TaNbAsP [Pmm2] (-0.8% uniaxial strain along [010]) was studied in DFT-PBEsol, where its maximum distance from P to its first-shell neighbors equals 2.544 Å and its mean strain normal to the load axis equals 0.297 %. Within DFT-r2SCAN, hexagonal tantalum nitride [P6₃mc, No. 186] is found to have an average DOS within approximately ±0.2 eV of the Fermi level of 0.174 states/eV per atom. Within PW91, W2C [Pbcn] (-2.4% biaxial strain in the (001) plane) is found to have an average DOS within approximately ±0.4 eV of the Fermi level of 0.470 states/eV per atom. Within PET-OMat-S (machine-learned potential), Y4Se3 [R-3m] (remark: without LO-TO splitting) is found to have a highest Γ-point phonon frequency of 209 cm^-1. Within DFT-PBE, tetragonal titanium trialuminide [I4/mmm, No. 139] (lattice fixed to that of ZrAl₃) is found to have an average DOS within approximately ±0.2 eV of the Fermi level of 0.380 states/eV per atom, a Hill shear modulus of 61.89 GPa, an aggregate Young's modulus Y (VRH) of 142.8 GPa, an elastic stiffness c11 of 154.1 GPa, an elastic stiffness c12 of 37.63 GPa and an elastic stiffness c13 of 22.67 GPa. As measured, unstrained TiAl3 (DO_22, I4/mmm) has a Young's modulus of 216 GPa (298 K). As measured, unstrained TiAl3 (tI8, I4/mmm) has a shear modulus of 93 GPa (polycrystal, average of single-crystal constants). VGeSi [Fdd2] was studied in DFT (LDA), where its average DOS within approximately ±0.2 eV of the Fermi level equals 0.596 states/eV per atom. Within DFT-PBEsol, hexagonal W₂NbCN₂ [P6̄m2, No. 187] is found to have an enthalpy of formation of -0.71 eV/atom. rhombohedral Nb₂CTi [R3̄m, No. 166] was studied in SevenNet-0 (machine-learned potential), where its enthalpy of formation equals -0.40 eV/atom. Within MACE-MPA-0 (machine-learned potential), orthorhombic Al₈RhNiIr₂ [C222, No. 21] (remark: without LO-TO splitting) is found to have a highest Γ-point phonon frequency of 358 cm^-1. Within DFT-PBEsol, monoclinic In₄P₂AsSb [Pm, No. 6] (uniaxially strained by -0.75% along [001]) is found to have a V/N of 28.2 Å³ per atom. Within DFT-PBEsol, hexagonal iron diboride [P6/mmm, No. 191] is found to have a mass density of 6.077 g/cm³, an avg. NN distance rNN of 1.900 Å, a unit-cell parameter a of 3.033 Å, a unit-cell edge length c of 2.656 Å and a ⟨d⟩ from the Fe site to its 12 NNs of 2.198 Å. Experimentally, it has a = 3.045, c = 3.035 Å (diffraction). Within SevenNet-l3i5 (machine-learned potential), orthorhombic Zn₄AuMn₃ [Cmmm, No. 65] is found to have a V/N of 14.6 Å³ per atom. MgSiO3 [Pnma] was studied in rigid-ion Morse (force field), where its V/N equals 8.7 Å³ per atom. As measured, it has a volume of 8.12 Å³/atom (diffraction). cubic MnHfCa₂O₆ [Fm3̄m, No. 225] was studied in PBE+U, where its maximum atom-resolved spin moment equals 2.960 Bohr magnetons. CuAu-ordered AlGaN2 [P-4m2] (-2% biaxial strain in the (001) plane) was studied in DFT-PBEsol, where its out-of-plane strain normal to (001) equals 2.148 %. Within DFT-PBEsol, hexagonal AlTi₆SiC₄ [P6̄m2, No. 187] (remark: doubtful: the average over energy may be far from the value at the Fermi level itself, and can even change the other way) is found to have an average DOS within approximately ±0.4 eV of the Fermi level of 0.314 states/eV per atom.